Computed values

| compound | space group | method | volume per atom [Å^3/atom] | experimental value |
|---|---|---|---|---|
| Cs<sub>2</sub>MgCl<sub>4</sub> | Fd-3m | r2SCAN meta-GGA | 38 | Cs2MgCl4 (Pnma): volume = 34.72 Å³/atom (diffraction) |
| TiO<sub>2</sub> | C2/m | r2SCAN meta-GGA | 14 | TiO2 (P42/mnm): volume = 10.41 Å³/atom (diffraction) |
| half-Heusler ZrPdPb | - | r2SCAN meta-GGA | 22 | - |
| CsBa3Ca4 | P4/mmm | r2SCAN meta-GGA | 59 | - |